revTPSS gives Ti2GeC MAX phase (space group P63/mmc) a volume of 13.1 Å³ per atom.
PBE predicts that LaAu2Ge2 (space group I4/mmm) has a volume of 21.4 Å³ per atom.
r2SCAN gives lacunar spinel GaMo4S8 (space group F-43m, cubic) a volume of 18.1 Å³ per atom. As measured, it has a volume of 17.77 Å³/atom (diffraction).
DD-RSH-CAM with spin-orbit coupling predicts that wurtz-stannite AgCd2GaS4 (geometry optimized with r2SCAN) has a theoretical band gap of 2.81 eV. When it is measured, the optical gap is 2.15 eV (orthorhombic, 300 K).